crystal; space group; system; theory; remark; result; experiment
hcp Li; P6₃/mmc; uniaxial strain ε = -2% along [11-20]; DFT (PBE); -; "c-axis lattice parameter 5.059 angstrom; mass density 0.576 g/cc; mean NN distance 2.969 angstrom; smallest first-neighbour distance of lithium 2.969 angstrom; maximum first-shell Li–neighbour separation r_max 3.085 angstrom; average lateral strain 0.680 %"; "unstrained Li (P63/mmc): a = 3.111, c = 5.093 Å (78 K, diffraction); unstrained Li (hcp, P63/mmc): density 0.544 g/cm³ (78 K, X-ray diffraction)"
GePt₆Si₂; P-62m; -; DFT (PBE); -; D(E) averaged from about 0.2 eV below to about 0.2 eV above EF 0.221 states/eV per atom; -
Mg3HgTe4; R3m; -; SevenNet-0 (machine-learned potential); -; volume per atom 35.1 Å³/atom; -
Ge₄NiRu; R-3m; under uniaxial strain of +2% in the [11-20] direction, other dimensions fixed; PET-MAD-S 1.6 (machine-learned potential); -; "strain energy Es 2.619 meV per atom; stress along the uniaxial loading direction (positive for tension) 2.591 GPa"; -
Al₆Ni; Cmcm; -; MS2; -; D(E) averaged from about 0.4 eV below to about 0.4 eV above EF 0.423 states/eV per atom; -
GeS; R3m; under uniaxial strain of +2% in the [0001] direction, other dimensions fixed; DFT (PBEsol); doubtful; maximum first-shell Ge–neighbour separation r_max 2.877 angstrom; -
CdS; P63/mmc; at 3 GPa; PBE0; -; computed Eg 2.19 eV; CdS (hexagonal) at ambient pressure: band gap 2.5 eV (direct, bulk)
Co5Cu; P-62m; +1.2% uniaxial strain along [1-100]; DFT (PBEsol); -; "D(E) averaged from about 0.2 eV below to about 0.2 eV above EF 0.736 states/eV per atom; spin polarisation in the vicinity of the Fermi level -58.67 %; maximum site-projected spin moment 1.692 Bohr magnetons; strain energy Es 1.111 meV per atom"; -
Ge₂S₂Sc₂Te₃; Cm; pressure: 1.5 GPa; DFT (r2SCAN); -; hole conductivity effective mass (directional harmonic mean) 0.334 m0; -
ordered Na₀.₈Li₀.₂Br; I4/mmm; under uniaxial strain of +1% in the [001] direction, other dimensions fixed; DFT (PBE); without LO-TO splitting; ω_max(Γ) 219 cm⁻¹; -
AlGa₂N₃; Cm; -; DFT (PBEsol); -; "mass density 5.213 g/cc; mean NN distance 1.914 angstrom; length of lattice vector a 13.73 angstrom; b lattice parameter 3.153 angstrom; c-axis lattice parameter 6.304 angstrom; lattice angle β of the conventional cell 103.3 °"; -
As₄BaNi₂; Fddd; -; DFT (PBE); -; "length of lattice vector a 5.720 angstrom; b lattice parameter 10.31 angstrom; c-axis lattice parameter 20.38 angstrom"; -
CrCuO₂; C2/m; pressure: 5 GPa; mBJ; -; net magnetization 0.00 Bohr magnetons per atom; -
Si₄Ti₃V; Pmmm; -; DFT (PBEsol); -; volume per atom 13.8 Å³/atom; -
CGeSi₄; P3m1; ε_biax = +1% in the (0001) plane; DFT (PBEsol); -; "D(E) averaged from about 0.2 eV below to about 0.2 eV above EF 0.132 states/eV per atom; strain energy Es 1.944 meV per atom; mean in-plane stress (negative in compression) 1.864 GPa"; -
CaTiO2Se; Pmm2; -; DFT (LDA); -; formation enthalpy -2.56 eV atom⁻¹; -
CsCl-type AuLi; -; [001], [110] shear strain component = +4.5%; AM05; -; "D(E) averaged from about 0.2 eV below to about 0.2 eV above EF 0.253 states/eV per atom; strain energy Es 4.822 meV per atom; stress in shear 2.235 GPa"; -
MgMnSe2; P-4m2; at 1.5 GPa; PBE+U; -; maximum site-projected spin moment 4.507 Bohr magnetons; -
ordered Sn₀.₁₂₅Ge₀.₁₂₅Si₀.₇₅; P-42m; pressure: 1.5 GPa; SevenNet-0 (machine-learned potential); without LO-TO splitting; ω_max(Γ) 411 cm⁻¹; -
Na3InF6; Fm-3m; at 5 GPa; DFT (PBEsol); without LO-TO splitting; ω_max(Γ) 601 cm⁻¹; -
InSe; -; sheet, +3% biaxial strain in its plane; DFT (PBEsol); -; "strain energy Es 8.855 meV per atom; avg. in-plane σ2D (tension > 0) 0.949 N/m"; -
ordered Cd₀.₅Zn₀.₅Se; P3m1; -; DFT (PBE); -; volume per atom 26.6 Å³/atom; -
Ge₃N₄; I-43d; pressure: 2 GPa; PBE0@PBE; -; computed Eg 4.19 eV; -
Ge₆PbSi; Amm2; uniaxial strain ε = +0.8% along [010]; DFT (PBE); -; "length of lattice vector a 4.143 angstrom; b lattice parameter 8.398 angstrom; c-axis lattice parameter 11.81 angstrom; mass density 5.422 g/cc; mean NN distance 2.526 angstrom; smallest first-neighbour distance of silicon 2.522 angstrom"; -
AlCuO₂; P4mm; -; DFT (r2SCAN); -; "D(E) averaged from about 0.2 eV below to about 0.2 eV above EF 0.242 states/eV per atom; mean carrier speed at the Fermi energy 1.588 10⁵ m/s"; -
PbSSeTe₂Zn₃; Cm; -; DFT (PBE); without LO-TO splitting; ω_max(Γ) 278 cm⁻¹; -
B₈LuNi₈Y; P-4m2; -; DFT (PBE); -; maximum site-projected spin moment 0.000 Bohr magnetons; -
BaO₆SrTi₂; P4mm; -; DFT (PBE); -; "frequency of the lowest Γ-point optical mode (negative values denote imaginary frequencies) -99.03 cm⁻¹; ⟨ε∞⟩ 5.901; static refractive index n(0) averaged over directions 2.429; optical birefringence (extraordinary minus ordinary) -0.173"; Ba0.5Sr0.5TiO3 (alloy, Pm-3m): electronic permittivity 5.72 (298 K, square of refractive index, film deposited at 40% OMR, refractive index squared), refractive index 2.45 (film, at 470 nm, 298 K)
Au₂La; P6/mmm; -; DFT (PBEsol); -; volume per atom 23.3 Å³/atom; -
ScIn2GaN4; Cm; -; DFT (LDA); doubtful: it includes the strain energy of another functional's geometry; formation enthalpy -0.70 eV atom⁻¹; -
CoIr2Si6; P-3m1; +2% uniaxial strain along [1-100]; optB86b-vdW; -; volume per atom 14.7 Å³/atom; -
CSiTaZr; R3m; -; AM05; -; "D(E) averaged from about 0.2 eV below to about 0.2 eV above EF 0.638 states/eV per atom; mean carrier speed at the Fermi energy 4.087 10⁵ m/s"; -